First-principles data

- orthorhombic WPtS2Se2 (Imm2, No. 44): DFT (PBEsol) N(E) within ~0.4 eV of E_F 0.495 states/eV per atom
- orthorhombic TiNbGe2 (Cmmm, No. 65), under 5 GPa pressure: r2SCAN meta-GGA volume 15.9 Å³/atom
- hexagonal perovskite RbNiCl3, ε_biax = -1.5% in the (0001) plane: SevenNet-l3i5 (machine-learned potential) volume 25.2 Å³/atom; vs observed: unstrained RbNiCl3 (P63/mmc): volume 24.74 Å³/atom (diffraction)
- tetragonal Ba2SrSn3O9 (P4/mmm, No. 123), ε_biax = +3% in the (001) plane: PET-MAD-S 1.6+D3(BJ) (machine-learned potential) volume 14.4 Å³/atom
- tetragonal HgBr (I4/mmm, No. 139), [110], [001] shear strain component = +1.12%: HSE06@PBE (remark: doubtful: the k-points may have missed a band edge, or a crossing of bands) theoretical electronic band gap 2.70 eV
- orthorhombic Pb2SnTiO6 (Pmm2, No. 25): DFT-LDA hole effective mass (harmonic mean over directions) 0.597 m₀
- orthorhombic W2IrPt (Pmm2, No. 25), ε_biax = -0.75% in the (100) plane: WC N(E) within ~0.2 eV of E_F 0.492 states/eV per atom, mean Fermi speed 5.159 10⁵ m/s
- rock-salt SrTe (Fm-3m, No. 225), +2.4% axial strain along [001] at fixed cross-section: DFT (PBE) average distance from each atom to its closest neighbor 3.362 angstrom, d_min(Sr–first shell) 3.362 angstrom, distance from Sr to its farthest first-shell neighbor 3.442 angstrom
- rhombohedral InScZnO4 (R3m, No. 160), ε_biax = +1.6% in the (11-20) plane: DFT (PBE) hole effective mass (harmonic mean over directions) 1.785 m₀
- cubic CoSbS (P213, No. 198), ε_biax = -2.4% in the (001) plane: r2SCAN meta-GGA (remark: without LO-TO splitting) highest-frequency Γ mode without LO–TO splitting 374 cm^-1
- KNaWCl6 (F-43m): DFT (PBEsol) heat of formation -1.27 eV per atom
- trigonal InGa2N2Sb (P3m1, No. 156): PET-MAD-S 1.6 (machine-learned potential) C11 199.7 GPa, C12 93.01 GPa, C13 11.02 GPa, C33 116.1 GPa, C44 -14.98 GPa
- monoclinic FeCoB2 (P21/m, No. 11): DFT (PBEsol) volume 7.6 Å³/atom
- monoclinic Ge9Sn2Si (Cm, No. 8), -0.75% uniaxial deformation along [001]: GFN1-xTB (tight binding) total energy per atom referenced to zero strain 0.415 meV atom⁻¹, uniaxial stress (tension positive) -0.623 GPa
- auricupride (AuCu3), ε_biax = -1.6% in the (001) plane: EAM (force field) volume 12.9 Å³/atom; vs observed: unstrained AuCu3 (Pm-3m): volume 13.08 Å³/atom (diffraction)
- ZrSnSSe3, two-dimensional crystal: DFT (PBE) (remark: doubtful) ionization energy 5.89 eV
- rhombohedral AgSn2As2 (R-3m, No. 166): r2SCAN meta-GGA N(E) within ~0.2 eV of E_F 0.319 states/eV per atom
- rhombohedral InAlO3 (R-3c, No. 167): SevenNet-l3i5 (machine-learned potential) bulk modulus B_0 171 GPa
- monoclinic ordered AlSb0.25P0.25As0.5 (Pm, No. 6), +0.75% uniaxial deformation along [001]: DFT (PBEsol) theoretical direct gap E_g,dir 0.586 eV
- B3 ZnO: LDA (VWN) hole effective mass (harmonic mean over directions) 0.355 m₀; vs observed: ZnO (P63mc): hole mass 0.59 m_e (overall value)
- hexagonal B2NP (P-6m2, No. 187): PBE+D3(BJ) lattice parameter a 2.909 angstrom, length of lattice vector c 6.618 angstrom, crystal density 2.280 g cm⁻³, average distance from each atom to its closest neighbor 1.679 angstrom, d_min(B–first shell) 1.679 angstrom, distance from B to its farthest first-shell neighbor 1.679 angstrom
- rhombohedral ordered Al1.5Ga0.5Se3 (R3, No. 146): DFT (PBEsol) electron effective mass m* 0.07 m₀
- laitakarite (Bi4Se3) (R-3m, No. 166), ε_biax = +1.6% in the (0001) plane: PET-OMAD-S+D3(BJ) (machine-learned potential) volume 28.2 Å³/atom; vs observed: unstrained Bi4Se3 (R-3m): volume 30.08 Å³/atom (diffraction)
- rhombohedral ordered Hg0.5Zn0.5S (R3m, No. 160), ε_biax = -0.8% in the (11-20) plane: DFT (PBE) total energy per atom referenced to zero strain 0.951 meV atom⁻¹, average in-plane normal stress (+ tensile, − compressive) -0.823 GPa